According to DFT (r2SCAN), K₂PtC₂ (#164) (under uniaxial strain of +2% in the [112̄0] direction) (remark: doubtful) has a harmonic mean of the directional hole effective masses of 0.474 mₑ.
Measurements on Ta2O5 (Pmmm) find a volume of 12.73 Å³/atom (diffraction). According to DFT (PBE), Ta₂O₅ (#59) has a V/N of 14.2 Å3/atom.
According to DFT (PBEsol), MoWO₅ (#26) has a formation enthalpy of -1.94 eV atom⁻¹.
According to DFT (PBE), NdAuAl (#194) has a magnetization M of 1.23 μ_B/atom.
According to SevenNet-l3i5 (machine-learned potential), NaMgSb (#129) (ε_biax = -2.4% in the (001) plane) (remark: without LO-TO splitting) has a highest optical phonon frequency at Γ of 228 cm-1.
At the DFT (r2SCAN) level, a 2D sheet of NbMoSe₂Te₂ shows a density of states within about 0.2 eV of the Fermi energy of 0.413 states/eV per atom.
According to PET-OMAD-S+D3(BJ) (machine-learned potential), Cd₂AsCl (#156) (remark: without LO-TO splitting) has a highest optical phonon frequency at Γ of 226 cm-1.
At the hybrid DFT (HSE06) level, a 2D sheet of Bi₂Se₂Te shows a computed direct band gap of 1.939 eV.
According to DFT (PBEsol), HfTiO4 (I-4m2) has a conduction-band effective mass of 0.79 mₑ.
At the DFT (PBEsol) level, MgZn₂O₃ (#44) (under uniaxial strain of +2.4% in the [001] direction) shows a largest O–ligand distance in the first coordination shell of 1.983 Å and a mean lateral strain ε_lat of -1.016 %.
According to DFT (LDA), KMgYN₂ (#115) (remark: doubtful; without LO-TO splitting) has a highest optical phonon frequency at Γ of 518 cm-1.
According to PET-OMat-S (machine-learned potential), HfTi₂N₃ (#139) has a V/N of 10.4 Å3/atom.
At the MS2 level, CdSiAsBr (#156) shows a computed bandgap of 0.00 eV.
According to DFT (PBE), trigonal Cs₃Sb₂Br₉ (uniaxial ε_[11̄00] = +2%, ε⊥ = 0) has an E_strain of 0.658 meV atom⁻¹ and a uniaxial stress (+ tensile, − compressive) of 0.252 GPa.
At the HSE06@PBE level, ZnSiN₂ (#160) (uniaxial ε_[112̄0] = -2.25%, ε⊥ = 0) shows a computed direct band gap of 2.257 eV.
Measurements on RbBr (Fm-3m) find a formation enthalpy of -389.2 kJ/mol (298 K). At the DFT (PBE) level, rock salt RbBr (#225) shows a formation enthalpy of -2.00 eV atom⁻¹.
According to SevenNet-0 (machine-learned potential), ZrSn₃C₄ (#215) (under uniaxial strain of +1.5% in the [001] direction) has a V/N of 16.5 Å3/atom.
According to DFT (r2SCAN), Ga4AlAsPSb3 (Cm) has a computed direct band gap of 0.834 eV.
According to DFT (LDA), CsCdI₂Br (#5) (remark: doubtful) has a harmonic mean of the directional hole effective masses of 1.328 mₑ.
According to PET-MAD-S 1.6 (machine-learned potential), HfSnO₄ (#51) (ε_biax = -1.5% in the (100) plane) has a V/N of 19.9 Å3/atom.
According to PBE+D3(BJ), WSnS₃Se (#156) (ε_biax = -2% in the (0001) plane) has a V/N of 19.8 Å3/atom.
According to BLYP, ordered ZnS₀.₂₅Se₀.₅Te₀.₂₅ (#8) has a computed bandgap of 0.67 eV.
According to DFT (r2SCAN), Ba3GeSe4 (Pm-3m) has a computed direct band gap of 1.372 eV.
In the lab, Bi (R-3m) shows a volume of 35.39 Å³/atom (diffraction). At the rSCAN level, rhombohedral Bi (#166) shows a V/N of 36.9 Å3/atom.